MACE-MPA-0+D3(BJ) (machine-learned potential) predicts that CrNbF6 (space group I4/mmm) has a volume of 18 Å³/atom. Experimentally, it has a volume of 16.22 Å³/atom (293 K, diffraction). DFT (LDA) predicts that MgPbSe2 (space group R3m) has a hole mass (harmonic mean over directions) of 0.593 m_e. DFT-PBE gives Y$_2$Mn$_{12}$As$_7$ (space group P$\bar{3}$) a theoretical gap between filled and empty bands at the mesh's k-points, which can be wider than the band gap (0 if under 0.1 eV) of 0.00 eV. revTPSS predicts that PtCu2Al3 (space group Fmm2) has a density of states within about 0.2 eV of the Fermi level of 0.344 states/eV per atom. DFT-PBE gives SrTiO$_3$ (space group R3m) (+0.75% biaxial strain in the (11-20) plane) a lattice constant c of 6.911 Å, a density of 4.884 g/cm³, a mean distance to the nearest neighbour of 2.050 Å, a shortest distance from O to its first shell of neighbours of 1.884 Å, a longest distance from O to its first shell of neighbours of 2.104 Å and a strain normal to the (11-20) plane of -0.376 %. Measurements on unstrained SrTiO3 (isometric, Pm-3m) find a density of 5.13 g/cm³ (single crystal). DFT-PBE gives HfTi$_3$C$_4$ (space group P$\bar{4}$3m) a formation energy of -0.2 eV/atom. MACE-MPA-0 (machine-learned potential) gives NaLaMn$_2$O$_6$ (space group P4/mmm) (-0.8% uniaxial strain along [110]) (remark: not the ground state) a volume of 11 Å³/atom. MACE-MPA-0 (machine-learned potential) gives KLaTi$_2$O$_6$ (space group Amm2) a volume of 12 Å³/atom. DFT-PBEsol predicts that Co3GeSnS2 (space group R-3m) (spins alternating (0001) planes) has a theoretical band gap of 0.0 eV. DFT (LDA) gives PbSeO3 (space group P21/m) (+1.6% biaxial strain in the (001) plane) (remark: without LO-TO splitting) a highest zone-center phonon frequency of 750 cm-1. DFT-PBE gives TaNbFe$_4$In$_2$ (space group R$\bar{3}$m) (+1.2% biaxial strain in the (0001) plane) a lattice constant a of 4.381 Å, a lattice constant c of 21.03 Å, a density of 10.36 g/cm³, a mean distance to the nearest neighbour of 2.625 Å, a shortest distance from Ta to its first shell of neighbours of 2.616 Å and a longest distance from Ta to its first shell of neighbours of 2.678 Å. PBE+D3(BJ) predicts that SbTaSe4 (space group P-6m2) (-3% biaxial strain in the (0001) plane) has a lattice constant a of 3.415 Å, a lattice constant c of 13.18 Å, a density of 7.713 g/cm³, a mean distance to the nearest neighbour of 2.679 Å, a shortest distance from Se to its first shell of neighbours of 2.594 Å and a longest distance from Se to its first shell of neighbours of 2.765 Å. PET-MAD-S 1.6 (machine-learned potential) predicts that GeSi$_9$C$_4$ (space group Cm) has a formation energy of 0.2 eV/atom. DFT-PBE predicts that Ga$_2$AlSb$_3$ (space group Imm2) (+1% uniaxial strain along [100]) (remark: without LO-TO splitting) has a highest zone-center phonon frequency of 301 cm-1. PET-MAD-S 1.6 (machine-learned potential) gives GeSi$_3$ (space group P2/m) (+1.6% biaxial strain in the (001) plane) a volume of 21 Å³/atom. PBE+D3(BJ) gives HfSSe (space group C2/m) (+3.6% shear strain between [010] and [100]) a mean electron effective mass of 0.41 m_e.